Calculated properties

When undoped MgSiN2 (wurtzite-type superstructure, orthorhombic, Pna21) is measured, the band gap is 5.6 eV (powder, X-ray absorption and emission spectroscopy). When a neutral magnesium self-interstitial in orthorhombic MgSiN2 (Pna21) (32-atom simulation cell) is calculated with DFT (PBE), the computed largest eigenvalue gap in the neighborhood of the Fermi level is 2.379 eV and the computed highest occupied to lowest unoccupied eigenvalue gap is 0.918 eV.

As measured, Mg0.2Zn0.8O (wurtzite, P63mc) has a band gap of 3.58 eV (film, 300 K, UV-Vis transmittance and reflectance). We ran PBE+D3 on ordered Mg0.2Zn0.8O (Cm) and found that its computed largest eigenvalue gap in the neighborhood of the Fermi level is 1.161 eV and its computed highest occupied to lowest unoccupied eigenvalue gap is 1.161 eV.

When a lutetium substitutional on yttrium in RbYF4 (R-3m) (substitution level 1/4) is calculated with PBE0@PBE, the computed largest eigenvalue gap in the neighborhood of the Fermi level is 10.04 eV and the computed highest occupied to lowest unoccupied eigenvalue gap is 10.04 eV.

In experiments on MgO (Fm-3m), the band gap is 7.8 eV (direct). We ran PBE0@PBE on rock-salt MgO and found that its computed largest eigenvalue gap in the neighborhood of the Fermi level is 7.328 eV and its computed highest occupied to lowest unoccupied eigenvalue gap is 7.328 eV.

When a neutral Sc-on-Bi antisite in ScBiO2S (P-6m2) (30-atom cell) is calculated with r2SCAN meta-GGA, the computed largest eigenvalue gap in the neighborhood of the Fermi level is 2.171 eV and the computed highest occupied to lowest unoccupied eigenvalue gap is 2.171 eV.

In the lab, undoped SiC (6H, P63mc) shows a band gap of 3.02 eV (indirect). When a boron substitutional on silicon in SiC (I-4m2) (biaxial ε_∥ = -1.2% on (001), doping level 1/16) is calculated with GFN1-xTB (tight binding), the computed largest eigenvalue gap in the neighborhood of the Fermi level is 1.736 eV and the computed highest occupied to lowest unoccupied eigenvalue gap is 0.000 eV.

We ran DFT (PBEsol) on LiPS3 (C2/m) and found that its computed largest eigenvalue gap in the neighborhood of the Fermi level is 1.704 eV and its computed highest occupied to lowest unoccupied eigenvalue gap is 1.704 eV.

We ran HSE06 hybrid DFT on a neutral tellurium antisite on the zinc site in Zn2Cd3S4Te (I-4m2) (30-atom simulation cell) and found that its computed largest eigenvalue gap in the neighborhood of the Fermi level is 1.681 eV and its computed highest occupied to lowest unoccupied eigenvalue gap is 1.681 eV.

Experiment gives undoped AlAs (F-43m) a band gap of 2.16 eV. We ran B3LYP on a germanium substitutional on arsenic in AlAs (I-4m2) (biaxial ε_∥ = -1% on (001), doping level 1/27) and found that its computed largest eigenvalue gap in the neighborhood of the Fermi level is 1.495 eV, its computed highest occupied to lowest unoccupied eigenvalue gap is 0.483 eV, its total magnetic moment per cell is 1 Bohr magnetons and its largest local magnetic moment (spin contribution) is 0.183 Bohr magnetons.

We ran DFT (PBE) on ordered Sc0.5Al0.5N (C2/m) and found that its computed largest eigenvalue gap in the neighborhood of the Fermi level is 0.739 eV and its computed highest occupied to lowest unoccupied eigenvalue gap is 0.739 eV.

When an indium substitutional on tin in CaSnF6 (R-3) (substitution level 1/4) is calculated with DFT (PBE), the computed largest eigenvalue gap in the neighborhood of the Fermi level is 5.290 eV and the computed highest occupied to lowest unoccupied eigenvalue gap is 0.000 eV.

When a neutral zinc vacancy in ordered Mg0.75Zn0.25O (Pm-3m) (32-atom simulation cell) is calculated with DFT-LDA, the computed largest eigenvalue gap in the neighborhood of the Fermi level is 3.454 eV and the computed highest occupied to lowest unoccupied eigenvalue gap is 0.000 eV.